compound  space group  case  functional  remark  volume [Å³ per atom]  observed
Ni₅SiAs  P4/mmm, no. 123  -0.5% uniaxial strain along [001]  HSE03  -  12  -
InSb-IV  Cmcm, no. 63  -1.2% uniaxial strain along [100]  r²SCAN  doubtful: it relaxed to a cell whose proportions differ from the given one's by over 8%  29  unstrained InSb (F-43m): volume 34.12 Å³/atom (diffraction)
Ga₂AlN₂P  P3m1, no. 156  -  MACE-MPA-0 (machine-learned potential)  -  14  -
InAl₃  C2/m, no. 12  -  r²SCAN  -  18  -
rock-salt SnTe  Fm-3m  -  revPBE0  -  32  volume 31.11 Å³/atom (diffraction)
PbSi₄C₂Ge₃  Imm2, no. 44  -  r²SCAN  -  18  -
Au2GeSTe2  P3m1  -  r2SCAN+SOC  -  22  -
Zr₄AgZn₃  P4/mmm, no. 123  -  r2SCAN+SOC  -  19  -
CaNiPN  P4/nmm  -  GGA-PBEsol  -  13  -
Pb2Mn2S3Te  Pm  -  r2SCAN+rVV10  not the ground state  28  -
ZrNb₃C₃  R3m, no. 160  -  r²SCAN  -  13  -
LuClI₂  P2₁/m, no. 11  -  r2SCAN+D3(BJ)  -  34  -
A15 Nb₃Rh  -  +2% biaxial strain in the (111) plane  MS1  -  17  unstrained Nb3Rh (Pm-3n): volume 16.73 Å³/atom (diffraction)
WFe₅  P6̄2m, no. 189  -  GGA-PBEsol  -  11  -
Ca₂GeTe₂F₂  P4̄m2, no. 115  -  PET-MAD-S 1.6 (machine-learned potential)  -  24  -
Cr₃N  P6̄m2, no. 187  -  HISS  doubtful  12  -
Zr₂ZnIn  I4/mmm, no. 139  -  BEEF-vdW  -  21  -
La2AlSi  Amm2  -  GGA-PBEsol  -  26  -
K₂LuGaO₄  P2/m, no. 10  -  GGA-PBEsol  -  14  -
YCu₄Al  F4̄3m, no. 216  -  PET-MAD-S 1.6 (machine-learned potential)  -  15  -
ScHfZr₃  Cm, no. 8  +1.6% biaxial strain in the (001) plane  vdW-DF2  -  25  -
RbKNa₂Se₂  P4mm, no. 99  -  GGA-PBEsol  -  29  -
Mg₂Cd₄ZnS₇  R3m, no. 160  -  PET-MAD-S 1.6+D3(BJ) (machine-learned potential)  -  23  -
W2VSi2  P4/mbm  -  r²SCAN  -  14  -
Hf₂TaSn  Cmcm, no. 63  -  HISS  -  20  -
Na₂HgSiSe₄  I4̄2m, no. 121  -  HISS  -  28  -
TiMo7  P4/mmm  -3% biaxial strain in the (001) plane  EAM (force field)  -  15  -
NiCo₃GeSi₃  R3, no. 146  -  GGA-PBEsol  -  11  -
CdCu₂GeTeSe₃  Cm, no. 8  -  PET-OMat-S+D3(BJ) (machine-learned potential)  -  24  -
Mo₄AuC₂As  P6̄m2, no. 187  -  LDA  -  13  -
Mn₂Co₃Al  Cmmm, no. 65  +1.5% biaxial strain in the (100) plane  MACE-MPA-0 (machine-learned potential)  -  12  -
Mg₂Al₂S₃Te₂  P3̄m1, no. 164  -  HSE06+D3  -  24  -